Simulation summary

We ran DFT-r2SCAN on Au$_{2}$Se (gold selenide) (Pn$\bar{3}$m) and found that its elastic stiffness constant C$_{44}$ is 2.72 GPa, its isotropic Poisson ratio (VRH) is 0.482, its isotropic aggregate V$_{P}$ is 2.699 km/s, its isotropic aggregate V$_{S}$ is 0.509 km/s and its Debye temperature (elastic) is 56.66 K.
We ran DFT-PBEsol on LaZnIn (P63mc) and found that its DOS near E$_{F}$ (about ±0.2 eV) is 0.177 states/eV per atom.
When Na$_{2}$SO$_{3}$ (P2$_{1}$/c) is calculated with DFT-r2SCAN, the m$_{e}$* is 1.98 m_e.
When Mg$_{2}$WO$_{5}$ (magnesium tungsten oxide) (Cmcm) is calculated with DFT-r2SCAN, the enthalpy of formation is -2.69 eV/atom.
When C$_{17}$H$_{15}$NO$_{4}$ (P1) is calculated with r2SCAN+D3(BJ) (remark: doubtful: the cell isn't fully relaxed), the atomic volume is 9.3 A^3/atom. In the lab, C17H15NO4 (P1) shows a volume of 10.02 Å³/atom (293 K, diffraction).
We ran DFT-PBEsol on Ba$_{2}$SiTeSe$_{3}$ (P2$_{1}$/m) and found that its m$_{e}$* is 0.50 m_e.
We ran DFT-PBEsol on Mo$_{4}$Nb intermetallic (I4/m) and found that its atomic volume is 15.7 A^3/atom.
We ran DFT-r2SCAN on ZrTaNb6 (Amm2) (+3.6% shear strain between [001] and [010]) and found that its DOS near E$_{F}$ (about ±0.2 eV) is 1.426 states/eV per atom, its total energy per atom referenced to zero strain is 1.605 meV per atom and its shearing stress is 0.801 GPa.
When HfZrZn12In2 (I4/mmm) is calculated with DFT-r2SCAN, the atomic volume is 16.6 A^3/atom.
We ran MGGAC on AgAuAl$_{2}$O$_{4}$ (silver gold aluminum oxide) (C2) and found that its directionally averaged hole effective mass (harmonic mean) is 2.165 m_e.
When AgCu$_{2}$In$_{5}$ intermetallic (Cm) (-0.8% biaxial strain in the (001) plane) is calculated with HSE12, the atomic volume is 20.6 A^3/atom.
We ran MACE-MPA-0 (machine-learned potential) on RhAg2Cu3 (P3m1) and found that its Voigt–Reuss–Hill shear modulus is 42.31 GPa, its VRH-averaged elastic modulus E is 113.5 GPa, its elastic stiffness constant C$_{11}$ is 195.9 GPa, its elastic stiffness constant C$_{12}$ is 110.0 GPa, its elastic stiffness constant C$_{13}$ is 69.33 GPa and its elastic stiffness constant C$_{33}$ is 188.0 GPa.